HSE06@PBE run on hexagonal ZnS (space group P6₄22, #181) finished: computed minimum direct band gap = 2.897 eV [experiment: ZnS (β, F-43m): band gap = 3.6 eV (0 K)]
WC run on trigonal ScLuGa₂O₆ (space group P3̄m1, #164) finished: computed minimum direct band gap = 2.562 eV
r2SCAN run on monoclinic YScInN₃ (space group Cm, #8) finished: computed minimum direct band gap = 1.732 eV
PBE0@PBE run on rhombohedral Mg₃ZnSn₂O₈ (space group R3̄m, #166) finished: computed minimum direct band gap = 3.879 eV
HSE06@PBE run on monoclinic InGaSTe (space group Pm, #6), +2.4% biaxial (001) strain at constant perpendicular cell length finished: computed minimum direct band gap = 1.367 eV
PBE run on half-Heusler YNiBi (space group F4̄3m, #216) (remark: doubtful) finished: computed minimum direct band gap = 0.527 eV
PBE0@PBE run on hexagonal Y₂InGaO₆ (space group P6̄m2, #187), -1% strain applied along the [112̄0] axis finished: computed minimum direct band gap = 4.967 eV
PBE run on ε-FeSi (space group P2₁3, #198), under 6 GPa pressure finished: computed minimum direct band gap = 0.165 eV [experiment: FeSi (P213) at ambient pressure: smallest direct gap = 0.08 eV (single crystal, 4.2 K, infrared reflectivity and THz spectroscopy)]
GW (G₀W₀@PBE) run on tetragonal CsTlGe₂Cl₆ (space group P4/mmm, #123) finished: computed minimum direct band gap = 1.113 eV
PBE run on monoclinic ScTaO₄ (space group P2₁, #4), +0.5% strain applied along the [100] axis finished: computed minimum direct band gap = 3.201 eV
PBE run on orthorhombic ZnGeN₂ (space group Pna2₁, #33), +1% biaxial (001) strain at constant perpendicular cell length finished: computed minimum direct band gap = 1.559 eV [experiment: unstrained ZnGeN2 (orthorhombic, Pna21): band gap = 3.3 eV (direct)]
GW (G₀W₀@PBE) run on tetragonal InAlP₂ (space group P4̄m2, #115), ε = +2.4% along [001], all other strain components zero finished: computed minimum direct band gap = 2.294 eV [experiment: Al0.5In0.5P (alloy, F-43m): smallest direct gap = 2.69 eV (film, 5 K)]
r2SCAN+rVV10 run on hexagonal AlB₃N₄ (space group P6̄m2, #187) finished: computed minimum direct band gap = 2.952 eV
PBEsol run on monoclinic HfZr₃O₈ (space group C2/m, #12) finished: computed minimum direct band gap = 3.589 eV
PBE run on K2TaSbO6 (space group Fm-3m) finished: computed minimum direct band gap = 2.282 eV
GW (G₀W₀@PBEsol) run on YScAl2N4 (space group C2/m) finished: computed minimum direct band gap = 2.818 eV
WC run on orthorhombic Ga₂PAs (space group Pmc2₁, #26) finished: computed minimum direct band gap = 0.771 eV [experiment: GaP0.5As0.5 (alloy, F-43m): smallest direct gap = 2.04 eV (polycrystal, 1e+17 carriers per cm³, 300 K, electroreflectance)]
LDA run on cubic Ge₂ZrTiO₆ (space group Fm3̄m, #225) finished: computed minimum direct band gap = 1.612 eV
PBE0@PBE run on monoclinic K₂PbGeO₄ (space group C2, #5) finished: computed minimum direct band gap = 5.008 eV
HSE06 run on tetragonal SrCaPbTiO₆ (space group I4̄, #82), (001) in-plane biaxial strain of -1.5% finished: computed minimum direct band gap = 3.211 eV
PBEsol run on monoclinic Mg₂CdZn₅O₈ (space group Cm, #8), (001) in-plane biaxial strain of -0.5% finished: computed minimum direct band gap = 0.810 eV
PBE0@PBE run on monoclinic Bi₅Sb₃Se₁₂ (space group Pm, #6) finished: computed minimum direct band gap = 2.129 eV
HSE06@PBE run on Ga5AlP6 (space group P31m) finished: computed minimum direct band gap = 2.291 eV
PBE0@PBE run on monoclinic YIn₂N₃ (space group C2/c, #15), (001) in-plane biaxial strain of -4.5% finished: computed minimum direct band gap = 2.885 eV
r2SCAN run on trigonal LaYO₃ (space group P3m1, #156) finished: computed minimum direct band gap = 4.890 eV
PBEsol run on tetragonal BaCaZr₂O₆ (space group P4/mmm, #123) finished: computed minimum direct band gap = 3.482 eV
GW (G₀W₀@PBE) run on CdBeSSe (space group P3m1) finished: computed minimum direct band gap = 1.950 eV
GW (G₀W₀@PBE) run on CuAu-ordered GaAlN2 (space group P-4m2) finished: computed minimum direct band gap = 4.312 eV
GW (G₀W₀@LDA) run on tetragonal Tl₂BrI (space group P4/mmm, #123) finished: computed minimum direct band gap = 2.466 eV
PBEsol run on monoclinic La₂V₂O₉ (space group C2/m, #12), under 2.5 GPa pressure (remark: doubtful: the gap is so narrow that the bands may be crossed or inverted) finished: computed minimum direct band gap = 0.022 eV
HSE06@PBE run on monoclinic KInP₂S₇ (space group C2, #5), (001) in-plane biaxial strain of -0.75% finished: computed minimum direct band gap = 3.107 eV
GFN1-xTB (tight binding) run on trigonal Mo₂SSe₃ (space group P3m1, #156), (0001) in-plane biaxial strain of +2% (remark: doubtful: it relaxed to a cell whose proportions differ from the given one's by over 8%) finished: computed minimum direct band gap = 0.749 eV